Calculated properties

Calculations on NiCo2Se2 in I4/mmm with r2SCAN meta-GGA yield a net magnetic moment of 1.00 μB per atom. Calculations on KNaFe2AuO3 in C2 with r2SCAN meta-GGA yield a net magnetic moment of 0.10 μB per atom. Calculations on YPt5 in P63mc with r2SCAN meta-GGA yield a formation energy of -0.67 eV per atom. With G0W0 with the Bethe-Salpeter equation (from r²SCAN), we obtain for double perovskite Cs2KScCl6 a calculated optical gap by G0W0 and the Bethe-Salpeter equation of 5.63 eV, an energy of the lowest direct exciton by G0W0 and the Bethe-Salpeter equation of 5.64 eV and a calculated binding energy of the exciton that the optical gap counts of 2.07 eV. With rev-vdW-DF2, we obtain for CuBr in P6422 a volume of 20.7 Å³ per atom. In experiments on CuBr (F-43m), the volume is 23.03 Å³/atom (diffraction). Calculations on orthorhombic PbSnO2 in Imma, No. 74 with r²SCAN+rVV10 yield a net magnetic moment of 0.00 μB per atom. With r²SCAN+rVV10, we obtain for cubic KOsO3 in Fd-3m, No. 227 a formation energy of -1.45 eV per atom. With r²SCAN+U, we obtain for triclinic Mn2Fe6O11 in P1, No. 1 a volume of 10.8 Å³ per atom. With DFT (PBE), we obtain for KLi2AlF6 in C2/m a volume of 14.0 Å³ per atom. With optB86b-vdW, we obtain for orthorhombic LiHS·H2O in Pmn2_1, No. 31 an exfoliation energy of 17.2 meV/Å². Calculations on CeZn2 in Imma with DFT (PBE) yield a net magnetic moment of 0.32 μB per atom. With DFT (PBE), we obtain for 2H-CoO2H a net magnetic moment of 0.00 μB per atom. With HSE06 hybrid DFT, we obtain for tetragonal CsCa2Nb3O10 in P4/mmm, No. 123 a calculated least direct gap of 3.54 eV. In the lab, CsCa2Nb3O10 (Pna21) shows a band gap of 3.65 eV (powder, diffuse reflectance). Calculations on orthorhombic RbGa3S5 in I2_12_12_1, No. 24 with r2SCAN meta-GGA yield a formation energy of -1.01 eV per atom. Calculations on K3SbS4 in I-43m with G0W0 with spin-orbit coupling yield a calculated band gap of 4.27 eV. Calculations on monoclinic LiAuS2 in C2/m, No. 12 with r2SCAN meta-GGA yield a formation energy of -0.60 eV per atom. With r²SCAN+U, we obtain for elpasolite K2NaCrF6 a calculated least direct gap of 4.15 eV. With r2SCAN meta-GGA, we obtain for spinel ZnSc2S4 an electronic permittivity by r2SCAN of 6.77. Calculations on Na2Cu2TiSe4 in Pm with DFT (PBE) yield a density of 4.20 g/cm³, an energy above competing phases of -27 meV/atom and a cohesive energy of 3.64 eV/atom. Calculations on orthorhombic Lu2Se3 in Cmcm, No. 63 with r2SCAN meta-GGA yield a net magnetic moment of 0.00 μB per atom. With an independent-particle absorption spectrum (r²SCAN+rVV10, shifted to HSE06's gap), we obtain for monoclinic Li4Ca3V2N6 in C2/m, No. 12 (gap: HSE06, wavelength: 589, thickness: 500) a calculated height of the onset of absorption above the band gap of 0.20 eV, a spread of the onset of absorption between polarisations of 0.17 eV, an absorption coefficient at 589 nm of 7.50 per μm and a limiting solar efficiency of a film 500 nm thick of 27.0 %. With HSE06 hybrid DFT, we obtain for trigonal Cs2HgSn in P3_121, No. 152 a calculated band gap of 0.76 eV. Calculations on CaNiAl2 in Cmcm with DFT (PBE) yield a density of 3.37 g/cm³, an energy above competing phases of -27 meV/atom, a cohesive energy of 3.87 eV/atom and a states at Fermi level of 0.48 per eV per atom. Calculations on LaI in R-3m with r2SCAN meta-GGA yield a net magnetic moment of 0.46 μB per atom. Calculations on monoclinic RuICl7 in C2, No. 5 with r²SCAN+rVV10 (remark: the magnetic order is undecided) yield a net magnetic moment of 0.00 μB per atom. Calculations on HBr phase III in Cmc21 with diffusion Monte Carlo on cohesion (with LDA's fixed nodes) yield a cohesive energy by diffusion Monte Carlo of 2.16 eV per atom. With r2SCAN meta-GGA, we obtain for tetragonal MgRu in P4/mmm, No. 123 a formation energy of 0.16 eV per atom. Calculations on trigonal CsVMoCl6 in P3m1, No. 156 with r²SCAN+rVV10 yield a volume of 29.2 Å³ per atom. Calculations on monoclinic Co2F7 in P2_1, No. 4 with r2SCAN meta-GGA yield a largest atomic moment of 2.85 μB, a magnetisation of 0.00 T and a lead of parallel spins over the best other order of -15 meV per magnetic atom. With PBEsol+DMFT on the frontier bands at 600 K, paramagnetic, we obtain for monoclinic NaCrCl3 in Cc, No. 9 (kelvin: 600) a paramagnet's gap by DMFT on the frontier bands of 2.7 eV, a paramagnet's lasting local moment along one axis by DMFT on the frontier bands of 4 μB and an instantaneous local moment along one axis by DMFT on the frontier bands of 3.99 μB. Calculations on skutterudite IrAs3 with r2SCAN meta-GGA yield a net magnetic moment of 0.00 μB per atom. Calculations on tetragonal BaCuZnAs2 in P4/nmm, No. 129 with r2SCAN meta-GGA yield a shear modulus of 28 GPa and a Young's modulus of 73 GPa.